Computed values

We ran DFT (PBEsol) on the (101) facet of tetragonal AlCa4Sn3 in I4/mcm, no. 140 (8.0 Å film) and found that its average DOS within approximately ±0.2 eV of the Fermi level is 0.554 states/eV per atom.
We ran DFT (PBEsol) on the neutral B_i defect in rhombohedral Fe4GaGe3 in R3, no. 146 (32-atom cell) and found that its average DOS within approximately ±0.4 eV of the Fermi level is 0.811 states/eV per atom, its spin polarisation of the electronic states near the Fermi level is -44.29 %, its total magnetization of the cell is 17.12 μ_B and its highest spin magnetic moment among all atomic sites is 1.607 μ_B.
We ran r2SCAN meta-GGA on tetragonal FHoS in P4/nmm, no. 129 (remark: doubtful: the run may have ended in a false, metastable or unconverged electronic or spin state) and found that its atomic volume is 16.1 Å³ per atom. Experimentally, FHoS (P4/nmm) has a volume of 16.11 Å³/atom (diffraction).
We ran rVV10 on a sheet of monoclinic Sb6Se2Te7 in Cm, no. 8 (1 layer) (remark: doubtful) and found that its electron affinity χ is 4.55 eV.
We ran HSE06 hybrid DFT on orthorhombic Ge2HfO8Sn in Cmmm, no. 65 and found that its length of lattice vector a is 6.467 Å, its b-axis lattice constant is 6.582 Å, its cell parameter along the c axis is 6.079 Å, its mass density is 7.322 g cm⁻³, its average nearest-neighbor distance ⟨dNN⟩ is 1.923 Å and its separation of the closest pair of atoms is 1.872 Å.
We ran HSE06 hybrid DFT on the (100) facet of tetragonal BPt in I4/mmm, no. 139 (9.5 Å film) and found that its calculated bandgap energy is 0.00 eV.
When the neutral V_Se defect (site 1 of 4) in orthorhombic Mo2NbSe8W in Imm2, no. 44 (24-atom cell, from the pure elements) is calculated with rVV10 (remark: doubtful: the cells may differ in a second way, such as a distortion that only some of them made, so their differences needn't come from the stated change), the ΔEf is 2.41 eV.
When hexagonal B2Nb in P63/mmc, no. 194 is calculated with MS-B86bl, the ΔEf is -0.65 eV per atom. As measured, B2Nb (P6/mmm) has a formation enthalpy of -60 kcal/mol (298 K).
When the Sb_Ge defect in orthorhombic Ge2InPd7 in Fmmm, no. 69 (1 in 6) is calculated with r2SCAN+SOC, the average DOS within approximately ±0.4 eV of the Fermi level is 0.322 states/eV per atom.
We ran rVV10 on a sheet of hexagonal GeI2 in P63mc, no. 186 (2 layers) and found that its electron affinity χ is 4.02 eV.
When the neutral V_Ga defect (12-fold site) in tetragonal Ga5MnZr in P4/mmm, no. 123 (28-atom cell) is calculated with r2SCAN meta-GGA, the average outward displacement of the defect's nearest neighbors is -0.061 Å and the maximum atomic displacement in the host lattice is 0.122 Å.
When the Ga_Si defect (site 1 of 2) in monoclinic ordered MoCoGe0.25Si0.75 in C2, no. 5 (1 in 9) is calculated with r2SCAN meta-GGA, the energy of substitution is 0.85 eV.
We ran DFT-LDA on the B_O defect in anti-ThCr2Si2-type BiLa2O2 (25% B) and found that its average DOS within approximately ±0.4 eV of the Fermi level is 0.321 states/eV per atom.
When the (110) facet of tetragonal Au5Cu3 in P4/mmm, no. 123 (8.0 Å film) is calculated with HSE06 hybrid DFT (remark: doubtful), the average DOS within approximately ±0.2 eV of the Fermi level is 0.263 states/eV per atom.
We ran DFT (PBEsol) on the (100) facet of tetragonal Au2Ga2Y in I4/mmm, no. 139 (4.0 Å film) and found that its workfunction is 4.48 eV.
When Na substituting for Mg (site 2 of 4) in Mg4Cd4Se5Te3 in Pm (1 in 8) is calculated with r2SCAN meta-GGA, the length of lattice vector a is 7.648 Å, the b-axis lattice constant is 4.368 Å, the cell parameter along the c axis is 14.42 Å, the average nearest-neighbor distance at the 4-coordinate dopant site is 2.853 Å and the relative change in volume per atom is 0.351 %.
We ran HSE06 hybrid DFT on the (11-20) surface of TlMnVCl6 in P312 (12.6 Å film) and found that its magnetic moment is 0.78 μB per atom.
When Hf substituting for Ta (site 2 of 2) in Ta2WMoN4 in P2/m (1 in 8) is calculated with r2SCAN+SOC, the average DOS within approximately ±0.4 eV of the Fermi level is 0.367 states/eV per atom.
We ran DFT (PBEsol) on the neutral Cu_Ga defect (next to 6 Cu) in trigonal Cu3Ga2Hf2Ni in P3m1, no. 156 (32-atom cell, from the pure elements) and found that its ΔEf is 0.96 eV.
When the W_Ta defect (site 1 of 4) in tetragonal Mo3Ta5 in I4mm, no. 107 (1 in 20) is calculated with DFT (PBEsol), the average DOS within approximately ±0.4 eV of the Fermi level is 0.819 states/eV per atom.
We ran mBEEF on the neutral V_N defect (site 1 of 3) in triclinic Al2As5Ga6N3 in P1, no. 1 (32-atom cell, from the pure elements) (remark: doubtful: it includes the strain energy of another functional's geometry) and found that its ΔEf is 1.75 eV.
We ran r2SCAN+rVV10 on the (001) facet of ferropseudobrookite (FeO5Ti2) (10.0 Å film) and found that its valence band maximum below the vacuum level is 4.12 eV.
When the neutral H_i defect in cubic CaCu7O12 in Im-3, no. 204 (40-atom cell) is calculated with HSE06 hybrid DFT, the average DOS within approximately ±0.4 eV of the Fermi level is 0.223 states/eV per atom.
When Mg substituting for Ti in TiRhAs in P31m (1 in 9) is calculated with DFT (PBEsol), the energy of substitution is 1.14 eV.